{"formula": "RbVF3", "sg": "P63/mmc", "xc": "GGA-PBE", "cell volume per atom [Å³/atom]": 17, "experimental value": "RbVF3 (Pm-3m): volume 14.63 Å³/atom (diffraction)"}
{"formula": "CuAuI4", "sg": "C2/c", "xc": "HSE", "computed smallest direct band-gap energy E_g,dir [eV]": 0.80}
{"formula": "half-Heusler MnPtSn", "xc": "r2SCAN+rVV10", "magnetization M [Bohr magnetons per atom]": 1.3, "experimental value": "net moment 1.14 μB/atom"}
{"formula": "NdTlSb2", "sg": "Pmmn", "xc": "the learned potential PET-OMat, at its own relaxed structure and not DFT's", "mean atomic volume of the MLFF-optimized structure [Å³/atom]": 32.24, "formation energy from a machine learning potential at its own optimized geometries [eV per atom]": -0.548, "energy relative to competing phases from a machine-learning potential at its own optimized geometries [meV atom⁻¹]": 61}
{"formula": "CuZnBS3", "sg": "C2221", "xc": "an optimally tuned hybrid (PBE-based, with a spin-orbit correction)", "computed energy difference ΔE_g between the smallest direct and fundamental band gaps using the optimally tuned (OT) hybrid [eV]": 0.44}
{"formula": "La2ZnSb4", "sg": "P-4m2", "xc": "GGA-PBE", "computed band gap E_g [eV]": 0.0}
{"formula": "MoCl3", "sg": "R32", "xc": "r2SCAN linear response", "linear-response Curie–Weiss temperature Θ_CW [K]": -328}
{"formula": "CsLuSnS4", "sg": "P21", "xc": "r2SCAN+rVV10", "computed band gap E_g [eV]": 2.7}